formula & space group & case & functional & remark & result & lab value \\
\hline
Sn$_2$Pb$_2$GeSTe$_4$ & Imm2 & +0.5% (001) biaxial strain & DFT (PBEsol) & - & directionally averaged hole effective mass (harmonic mean) 0.090 m0; strain energy per atom 0.515 meV atom⁻¹; mean in-plane normal stress in the tension-positive convention 0.656 GPa & - \\
K$_2$VFCl$_4$ & P4/mmm & - & DFT (PBEsol) & - & formation enthalpy -1.95 eV per atom & - \\
InCrFBrCl & Pmm2 & FM state & HSE06 hybrid DFT & - & total magnetic moment per atom 0.80 μB per atom & - \\
Nb$_4$MoGa & P4/mcc & - & HSE06 hybrid DFT & without LO-TO splitting & highest Γ-point phonon frequency 291 cm-1 & - \\
Zr$_2$AuNiCu$_2$In$_2$ & P$\bar{4}$m2 & - & r2SCAN+rVV10 & - & volume per atom 16.7 A^3/atom & - \\
Ni & Fm-3m & +0.75% uniaxial strain along [111] & OFR2 & - & calculated bandgap energy 0.00 eV & unstrained Ni (Fm-3m): band gap = 0 eV (a metal, no gap) \\
C$_8$H$_8$N$_4$O$_2$ & P2$_1$/c & P = 2 GPa & r2SCAN+D3(BJ)-ATM & - & calculated min. direct gap 4.613 eV & - \\
POCl$_3$ & Pmn2$_1$ & P = 1.5 GPa & GW (G0W0@HSE06) & - & calculated bandgap energy 8.62 eV & - \\
Pt$_3$Ni$_3$GeSi$_2$ & I$\bar{4}$m2 & P = 2 GPa & r2SCAN meta-GGA & - & N(E) within ~0.2 eV of E$_F$ 0.313 states/eV per atom & - \\
C7H5NO5 & P-1 & -1.5% biaxial strain in the (001) plane & r2SCAN+D3(BJ) & - & volume per atom 9.5 A^3/atom & unstrained C7H5NO5 (P-1): volume = 10.21 Å³/atom (298 K, diffraction) \\
hcp Co & P6$_3$/mmc & -2.4% [1$\bar{1}$00] uniaxial strain & PBEsol+DMFT & - & largest paramagnetic-state d-shell local moment at long times 0.612 μ_B; instantaneous d-shell moment (maximum over sites) 1.573 μ_B; quasiparticle mass enhancement factor m*/m$_b$ 1.969 & - \\
Hg$_2$SSe & R3m & ordered R3m structure with 12% unlike-atom pairs & DFT (PBEsol) & - & configurational energy relative to the ordered R3m structure containing 25% unlike pairs -0.190 meV atom⁻¹ & - \\